Formula & Space group & Case & Functional & Remark & Result & lab value \\
\hline
trigonal B$_{3}$N$_{2}$P & #156 & C at the N position (site 2 of 2), substitution level 1/8 & r2SCAN & - & a-axis length 2.766 Å; c-axis lattice parameter 6.997 Å; mean distance between the dopant and its 4 nearest neighbours 1.629 Å; change in cell volume per atom -0.222 % & - \\
CoAg & P-6m2 & (11-20) surface, 5.4 Å film & RPBE & - & WF 3.84 eV & - \\
monoclinic Ta$_{5}$VC$_{6}$(100) surface & #12 & film thickness 19.8 Å & r2SCAN & doubtful: it includes the strain energy of another functional's geometry & surface energy 1.28 J/m² & - \\
YNi5 & P6/mmm & - & PBE & doubtful: it includes the strain energy of another functional's geometry & enthalpy of formation -0.32 eV per atom & formation enthalpy = -204.6 kJ/mol (298 K, experimental value quoted from Pasturel et al.) \\
TiSnSe4 & C2/m & sheet, 2 layers & PBE+D3(BJ) & - & DOS within ~0.2 eV of E$_{F}$ 0.223 states/eV per atom & - \\
TiZrNTe$_{2}$ & - & vanadium at the Zr position in a sheet, substitution level 1/7 & PBEsol & doubtful & WF 4.41 eV & - \\
monoclinic Sn$_{2}$C$_{3}$Si$_{7}$ & #8 & - & PBE & - & enthalpy of formation 0.43 eV per atom & - \\
HfZrN$_{2}$Cl$_{2}$ & - & 2D sheet & HSE06@PBE & - & EA 3.97 eV & - \\
orthorhombic PtPdSi$_{2}$ & #31 & - & PBE & - & a-axis length 3.560 Å; unit cell dimension b 5.635 Å; c-axis lattice parameter 6.066 Å & - \\
monoclinic TiO$_{2}$ & #5 & F at the O position (site 3 of 5), substitution level 1/16 & LDA+U & - & calculated width of the largest electronic gap close to E$_{F}$ 3.553 eV; calculated HOMO-LUMO energy gap ΔE$_{HL}$ 0.051 eV & undoped TiO2 (anatase, I41/amd): band gap = 3.2 eV (bulk) \\
Li2ZrWO6 & R3 & Nb substituting for W, 1 in 4 & BLYP & - & net magnetic moment of the simulation cell (spin only) 1 μ_B; highest spin moment of any atom 0.174 μ_B & - \\
anti-CdI2-type Ti$_{2}$O & #164 & W at the Ti position, with 12.5% tungsten & PBE & - & DOS within ~0.4 eV of E$_{F}$ 0.533 states/eV per atom & - \\
cubic Zn$_{3}$Pb & #221 & - & PBE & - & Θ$_{D}$ (elastic) 104.0 K & - \\
VTaNbC3 & P-1 & neutral Nb-on-Ta antisite, 24-atom cell & PBEsol & - & mean outward displacement of first-shell atoms from the defect site 0.009 Å; largest displacement of a host atom 0.072 Å & - \\
hexagonal KSrCO$_{3}$F(11$\bar{2}$0) surface & #187 & film thickness 7.8 Å & r2SCAN & - & EA 1.46 eV & - \\
zinc-blende CdSe(110) surface & #216 & film thickness 6.5 Å & GLLB-SC & - & calculated minimum vertical band gap 2.739 eV & bulk CdSe (zincblende, F-43m): band gap = 1.7 eV (300 K) \\
orthorhombic Co$_{2}$NiSi$_{6}$(001) surface & #71 & film thickness 11.2 Å & LDA & - & surface energy 2.05 J/m² & - \\
monoclinic InGaAsSb & #6 & - & PBEsol & - & a-axis length 7.473 Å; unit cell dimension b 4.316 Å; c-axis lattice parameter 10.57 Å & - \\
orthorhombic Zn$_{2}$SeTe(100) surface & #31 & film thickness 8.3 Å & PBE & - & calculated minimum vertical band gap 2.158 eV & bulk ZnSe0.5Te0.5 (alloy, F-43m): band gap = 2.12 eV \\
rhombohedral PbSnSeTe & #160 & Bi at the Sn position, substitution level 1/7 & PBEsol & doubtful: it includes the strain energy of another functional's geometry & ΔE$_{sub}$ 0.29 eV & - \\
tetragonal Sc$_{2}$PBr$_{3}$ & #123 & - & PBE & - & a-axis length 5.375 Å; c-axis lattice parameter 5.316 Å; density ρ 3.899 g/cm³; avg. NN distance r$_{NN}$ 2.668 Å; mean Br–neighbor distance (2 nearest neighbors) 2.668 Å & - \\
trigonal Cu$_{5}$ZnS$_{4}$Te$_{2}$ & #156 & Bi at the Te position (5-fold site), substitution level 1/6 & PBE & - & a-axis length 3.846 Å; c-axis lattice parameter 19.64 Å; mean distance between the dopant and its 5 nearest neighbours 2.724 Å; change in cell volume per atom -0.413 % & - \\
monoclinic Ga2TeSSe & Cc & - & r2SCAN+D4 & - & calculated band gap 1.44 eV & - \\
ScIn2Al3Mg3O12 & Cm & - & r2SCAN & - & enthalpy of formation -2.94 eV per atom & - \\